First-principles data

TiAl (P-6m2) (-1% biaxial strain in the (0001) plane) was studied in LDA (remark: without LO-TO splitting), where its highest phonon wavenumber at q = 0 (without LO–TO splitting) equals 349 1/cm.
Within PBEsol+D3, 3C-SiC (F-43m) (+0.5% biaxial strain in the (001) plane) is found to have a minimum optical phonon frequency ω_min at the Γ point (imaginary modes negative) of 805.6 1/cm.
As measured, InAs (F-43m) has a volume of 27.79 Å³/atom (diffraction). Within GFN1-xTB (tight binding), wurtzite indium(III) arsenide is found to have a volume per atom of 28.1 Å³/atom.
Within PBEsol, a sheet of SnGeSe4 (+2.4% biaxial strain in its plane) is found to have an ionization energy of 5.97 eV.